First-principles data

We ran DFT (PBE) on hexagonal chromium monotelluride (+2% biaxial (0001) strain at constant perpendicular cell length) (remark: not the ground state) and found that its net moment is 0.00 μB per atom. When unstrained CrTe (P63/mmc) is measured, the saturation moment per atom is 1.2 μB.
We ran GW (G0W0@PBE) on fluorite-type barium chloride (uniaxial strain ∥ [001]: -1.5%) and found that its calculated band gap is 7.63 eV.
We ran DFT (PBEsol) on HfZn₂Ga (P4/mmm, No. 123) and found that its energy of formation is -0.38 eV per atom.
When neodymium cuprate (Nd₂CuO₄) (I4/mmm, No. 139) is calculated with LDA (VWN), the density of states within about 0.2 eV of the Fermi level is 2.968 states/eV per atom, the spin polarisation near the Fermi level is 97.53 % and the largest spin moment on one atom is 2.840 μB. Experiment gives it an ordered moment of 1.3 μB (for Nd, 0.4 K, neutron diffraction).
When AgAl₄ (P6̄m2, No. 187) is calculated with DFT (PBE), the density of states within about 0.2 eV of the Fermi level is 0.367 states/eV per atom.
We ran optB86b-vdW on B1 titanium monocarbide and found that its volume is 10.1 Å³ per atom. Experimentally, TiC (Fm-3m) has a volume of 10.13 Å³/atom (diffraction).
When ordered Ga₀.₅Al₀.₅N (P3m1, No. 156) is calculated with DFT (PBE), the bulk modulus is 182 GPa.
We ran DFT (PBE) on Zr3VN (Cmcm) (on the lattice of Zr3AlN) and found that its net moment is 0.47 μB per atom.
When TaSi3Ge4 (P-43m) is calculated with DFT (PBEsol), the volume is 22.6 Å³ per atom.
We ran SevenNet-0 (machine-learned potential) on AlBNSb (P3m1, No. 156) and found that its lowest optical phonon at the zone centre (negative if imaginary) is 115.9 cm⁻¹.
When NaCrTeS₄ (P2/m, No. 10) is calculated with PET-OMat-S (machine-learned potential), the energy of formation is -0.51 eV per atom.
When IrRu₃Si₄ (Pm, No. 6) is calculated with DFT (PBEsol) (remark: doubtful: it includes the strain energy of another functional's geometry), the energy of formation is -0.64 eV per atom.
We ran DFT (PBEsol) on InGa₂Al₃N₆ (P3m1, No. 156) (+3.38% shear deformation between [11̄00] and [0001]) and found that its calculated smallest direct gap is 0.990 eV.
We ran DFT (PBE) on InSc₂BN₄ (Cm, No. 8) and found that its mean distance from the Sc site to its 4 nearest neighbours is 2.140 Å.
We ran TPSS on cubic perovskite neodymium cobaltate and found that its density of states within about 0.2 eV of the Fermi level is 1.812 states/eV per atom, its spin polarisation near the Fermi level is 87.03 % and its largest spin moment on one atom is 2.815 μB.
When TaNb₂C₃ (P3̄m1, No. 164) is calculated with DFT (LDA) (remark: doubtful: it includes the strain energy of another functional's geometry), the energy of formation is -0.66 eV per atom.
We ran DFT (PBE) on TiZrO4 (P21/m) and found that its density is 5.060 g/cm³, its mean distance to the nearest neighbour is 1.980 Å, its lattice constant a is 5.353 Å, its lattice constant b is 3.444 Å, its lattice constant c is 7.427 Å and its β of the conventional cell is 103.2 °. Experimentally, TiZrO4 (orthorhombic, Pbcn) has a density of 5.15 g/cm³ (theoretical density from unit cell).
We ran DFT (PBEsol) on NaNbOH₃ (P1̄, No. 2) and found that its density of states within about 0.4 eV of the Fermi level is 0.179 states/eV per atom.
When Co₅Pd₃Ga₂Ge₂ (Pmm2, No. 25) (P = 4.5 GPa) is calculated with RPBE, the net moment is 0.29 μB per atom.
We ran SevenNet-l3i5 (machine-learned potential) on ordered Ta₀.₅Nb₀.₅P (Pc, No. 7) (ε_biax = -3% in the (001) plane) and found that its energy relative to the unstrained cell is 33.54 meV/atom and its mean in-plane stress, positive in tension is -11.07 GPa.
When GeSi₅ (P3m1, No. 156) (uniaxial strain ∥ [0001]: +2%) is calculated with HSE06@PBE, the calculated band gap is 1.07 eV.
We ran DFT (PBEsol) on wurtzite magnesia (ε_biax = +3% in the (112̄0) plane) and found that its mean electron mass is 0.33 electron masses.
When Ti3C2Si (P63/mmc) (-0.8% biaxial strain in the (0001) plane) is calculated with DFT (PBE), the lattice constant a is 3.050 Å, the lattice constant c is 17.82 Å, the density is 4.529 g/cm³, the mean distance to the nearest neighbour is 2.204 Å, the shortest distance from Si to its first shell of neighbours is 2.702 Å and the longest distance from Si to its first shell of neighbours is 2.702 Å. In the lab, unstrained Ti3C2Si (312 MAX phase, P63/mmc) shows a = 3.067, c = 17.671 Å. In the lab, unstrained Ti3C2Si (P63/mmc) shows a density of 4.5 g/cm³ (polycrystal, 298 K).
We ran DFT (PBE) on monoclinic hafnia (P2₁/c, No. 14) (uniaxial strain ∥ [100]: +3%) and found that its lattice constant a is 5.323 Å, its lattice constant b is 5.164 Å, its lattice constant c is 5.332 Å, its density is 9.714 g/cm³, its mean distance to the nearest neighbour is 2.105 Å and its longest distance from O to its first shell of neighbours is 2.269 Å. In experiments on HfO2 (P21/c), a = 5.116, b = 5.172, c = 5.295 Å (on the paper's own axes). In experiments on unstrained HfO2 (monoclinic, baddeleyite type, P21/c), the density is 10.108 g/cm³ (298 K, X-ray density).